First-principles data

Y2SnS (R-3m); r²SCAN; bulk modulus: 66 GPa
Ca12Bi4PN3 (Im-3m); r2SCAN+rVV10; bulk modulus: 55 GPa
Sc3AuGa3 (Imm2); r²SCAN; bulk modulus: 90 GPa
Eu3Al2P4 (C2/c); r²SCAN; bulk modulus: 58 GPa
Y3MgN (Pmmm); r²SCAN; bulk modulus: 61 GPa
Y4AuSe2S (P2/m); r²SCAN; bulk modulus: 76 GPa
Ca2LaAg2Ge2 (R-3m); r²SCAN; bulk modulus: 49 GPa
Ti3Al (Pm-3n); r²SCAN; bulk modulus: 111 GPa; vs measured: Ti3Al (P63/mmc): bulk modulus 113 GPa
Zr(Se2O5)(SeO4) (Cc); r²SCAN; bulk modulus: 39 GPa
YZrIn2 (P4/mmm); r²SCAN; bulk modulus: 78 GPa
Ag2Zn2TeO6 (C2/m); r²SCAN; bulk modulus: 77 GPa
Ta3B2 (P4/mbm); r²SCAN; bulk modulus: 272 GPa
SbO(PO4) (P212121); r²SCAN; bulk modulus: 81 GPa
BiMnNbO5 (P-1); r2SCAN+U; bulk modulus: 49 GPa
Sr3TeO6 (R-3); r²SCAN; bulk modulus: 106 GPa
Zr2O (P312); r²SCAN; bulk modulus: 164 GPa
Hf2NbGe (P4/mmm); r²SCAN; bulk modulus: 135 GPa
Li3Al(BO3)2 (P-1); r²SCAN; bulk modulus: 74 GPa
BaMnBiF (P4/nmm); r2SCAN+rVV10; bulk modulus: 45 GPa
Sr2MgZn4Ge3 (P-4m2); r²SCAN; bulk modulus: 60 GPa
Cs2MgF4 (I4/mmm); r²SCAN; bulk modulus: 38 GPa
inverse spinel Zn2SnO4 (Imma); r²SCAN; bulk modulus: 163 GPa; vs measured: Zn2SnO4 (inverse cubic spinel, Fd-3m): bulk modulus 150 GPa (300 K, high-pressure synchrotron powder XRD)
BiSc3S6 (P21/m); r²SCAN; bulk modulus: 74 GPa
CaRh2B2N (I4/mmm); r²SCAN; bulk modulus: 197 GPa